Calculated properties

We ran PBE on ZrNbC$_{2}$ (P4/mmm) and found that its bulk modulus is 260 GPa.

We ran PBE on ScInGaN3 (C2/m) and found that its hole mass (harmonic mean over directions) is 0.554 m_e, its shear modulus (Hill average) is 90.50 GPa, its Young's modulus (Hill average) is 233.1 GPa, its highest zone-centre vibration of the computed cell is 594.7 cm⁻¹ and its energy relative to the Imm2 order is -6.471 meV/atom.

When Ag3In4 (I4/mmm) (+3% biaxial strain in the (001) plane) is calculated with PET-OMat-S (machine-learned potential), the energy relative to the unstrained cell is 4.299 meV/atom and the mean in-plane stress, positive in tension is 0.922 GPa.

We ran LDA on ZnTe (P63mc) (+1% biaxial strain in the (0001) plane) and found that its volume is 28 Å³/atom. Experiment gives unstrained ZnTe (F-43m) a volume of 28.22 Å³/atom (diffraction).

When Fe$_{3}$Pb (Fm$\bar{3}$m) is calculated with r2SCAN, the density of states within about 0.2 eV of the Fermi level is 1.016 states/eV per atom, the mean Fermi velocity is 2.755 10⁵ m/s, the spin polarisation near the Fermi level is -70.71 % and the largest spin moment on one atom is 2.858 μB.

When GeSi$_{2}$O$_{6}$ (C2) (-3% uniaxial strain parallel to [100]) is calculated with rigid-ion Morse (force field), the energy relative to the unstrained cell is 2.226 meV/atom and the uniaxial stress, positive in tension is -1.695 GPa.

When Sr$_{2}$ScTaO$_{6}$ (Amm2) is calculated with PBE, the density is 6.031 g/cm³, the mean distance to the nearest neighbour is 2.129 Å, the lattice constant a is 8.225 Å, the lattice constant b is 5.764 Å, the lattice constant c is 5.774 Å and the mean distance from the Sr site to its 12 nearest neighbours is 2.904 Å.

When YVAs$_{2}$ (P4/mmm) is calculated with LDA, the net moment is 0.0 μB/atom.

When InGa$_{3}$O$_{6}$ (R3) is calculated with r2SCAN (remark: doubtful: it includes the strain energy of another functional's geometry), the energy of formation is -2.0 eV/atom.

When RbZnCO3F (P-6m2) is calculated with SevenNet-l3i5 (machine-learned potential), the lowest optical phonon at the zone centre (negative if imaginary) is -315.9 cm⁻¹.

When In6Te3Se2S (Cm) is calculated with PBE+D3(BJ), the lattice constant a is 7.212 Å, the lattice constant b is 12.49 Å, the lattice constant c is 8.783 Å, the density is 5.504 g/cm³, the mean distance to the nearest neighbour is 2.717 Å and the β of the conventional cell is 105.8 °.

We ran AM05 on TiWRu$_{2}$ (P4/mmm) and found that its volume is 14 Å³/atom.

When HfVO$_{4}$ (R$\bar{3}$m) is calculated with SCAN, the density of states within about 0.2 eV of the Fermi level is 0.453 states/eV per atom, the spin polarisation near the Fermi level is 100 % and the largest spin moment on one atom is 1.131 μB.

We ran LDA on an atomically thin sheet of Re$_{2}$HfMoS$_{4}$Se$_{4}$ (remark: doubtful) and found that its ionization energy is 5.3 eV.

When AlGaO$_{3}$ (R$\bar{3}$) (-3% (0001) biaxial strain) is calculated with PBEsol, the volume is 9 Å³/atom.

When Na2ZnSnO4 (C2/m) is calculated with PBEsol, the volume is 11 Å³/atom.

We ran PBEsol on YScGaN$_{3}$ (Cm) and found that its calculated smallest direct gap is 0.840 eV.

When YPtSb (F$\bar{4}$3m) is calculated with LDA, the volume is 23 Å³/atom. Experimentally, it has a volume of 23.05 Å³/atom (diffraction).

When IrPdGe$_{2}$ (Pmc2$_{1}$) is calculated with r2SCAN, the calculated band gap is 0.0 eV.

When W2MoCrN4 (P3m1) (+2% biaxial strain in the (10-10) plane) is calculated with LDA (VWN) (remark: doubtful), the density of states within about 0.2 eV of the Fermi level is 0.502 states/eV per atom.

We ran r2SCAN on AgAl$_{3}$ (Cmmm) and found that its volume is 16 Å³/atom.

When Mg$_{2}$Mn$_{2}$Ni$_{11}$In$_{7}$ (C2/m) is calculated with PBE, the net moment is 0.4 μB/atom.

We ran PBE on HfTiO4 (R-3m) and found that its volume is 10 Å³/atom.

When Zr$_{4}$Ge$_{3}$Sn (P3m1) is calculated with SCAN, the density of states within about 0.2 eV of the Fermi level is 0.550 states/eV per atom.

When Bi$_{3}$Pb (Cm) is calculated with PBE (remark: doubtful), the mean Fermi velocity is 7.540 10⁵ m/s.

We ran PBE on SnSi$_{2}$Ge$_{3}$ (Imm2) (+2.4% (001) biaxial strain) (remark: doubtful: the gap is so narrow that the bands may be crossed or inverted) and found that its calculated smallest direct gap is 0.076 eV.

When PbZnSSe (Pmm2) is calculated with PBE, the energy of formation is -0.4 eV/atom.

We ran PBE on GaAl$_{2}$BN$_{4}$ (Pm) and found that its hole mass (harmonic mean over directions) is 0.609 m_e.

When In$_{4}$PAs$_{3}$ (R3m) is calculated with PET-OMat-S (machine-learned potential), the energy of formation is -0.2 eV/atom.

When Sc$_{5}$AlN$_{6}$ (C2/m) (+2.25% strain along the [100] axis, no transverse cell relaxation) is calculated with r2SCAN, the energy relative to the unstrained cell is 7.366 meV/atom and the uniaxial stress, positive in tension is 9.876 GPa.

We ran PBEsol on Sc$_{2}$O$_{3}$ (R$\bar{3}$c) (-1% uniaxial strain parallel to [1$\bar{1}$00]) and found that its lowest optical phonon at the zone centre (negative if imaginary) is 204.4 cm⁻¹.

We ran PBE on SnSi4Ge5 (I-4m2) (+3% biaxial strain in the (001) plane) and found that its volume is 24 Å³/atom.